AlAgRu3Mo3 in Pmm2 was studied in AM05 (remark: doubtful: it includes the strain energy of another functional's geometry), where its energy of formation equals 0.19 eV/atom. LiVNO in Pmmn was studied in DFT-HSE06, where its calculated band gap equals 0.00 eV. Ba3SiO in Pm-3m was studied in DFT-PBEsol, where its shear modulus (Hill average) equals 27.95 GPa, its Young's modulus (Hill average) equals 68.95 GPa, its elastic constant C11 equals 88.39 GPa, its elastic constant C12 equals 20.44 GPa, its elastic constant C44 equals 24.53 GPa and its Poisson's ratio (Hill average) equals 0.233. Cd4Hg2S2Te3Se in Cm was studied in DFT-r2SCAN, where its density equals 6.165 g/cm³, its mean distance to the nearest neighbour equals 2.658 Å, its lattice constant a equals 23.04 Å, its lattice constant b equals 4.442 Å, its lattice constant c equals 7.682 Å and its β of the conventional cell equals 109.4 °. AlHfZr4N6 in C2/m was studied in DFT (LDA), where its calculated band gap equals 0.00 eV. In4AlSb3As2 in R3m was studied in DFT-r2SCAN, where its calculated band gap equals 0.00 eV. HfRb4Se4 in I-42m ((001) in-plane biaxial strain of +1.5%) was studied in DFT-HSE06, where its calculated band gap equals 2.93 eV. Within DFT-PBEsol, triclinic Mo2Ag2O7 is found to have a bulk modulus of 58 GPa. Mo5Mn4Ta in P4/mmm was studied in DFT-PBEsol (remark: without LO-TO splitting), where its top optical phonon equals 249 cm-1. Within r²SCAN+rVV10, GaI2 in Cm is found to have a volume of 40.6 Å³/atom. In experiments on GaI2 (R3c), the volume is 39.97 Å³/atom (diffraction). SrPb3 in Pm-3m was studied in PET-OMAD-S (machine-learned potential), where its volume equals 30.2 Å³/atom. When SrPb3 (P4/mmm) is measured, the volume is 30.84 Å³/atom (diffraction). In2YNaI6 in R3 was studied in SevenNet-l3i5 (machine-learned potential), where its elastic constant C44 equals 3.60 GPa, its Poisson's ratio (Hill average) equals 0.319, its longitudinal speed of sound in a polycrystal equals 1.744 km/s, its transverse speed of sound in a polycrystal equals 0.898 km/s and its elastic Debye temperature equals 83.84 K.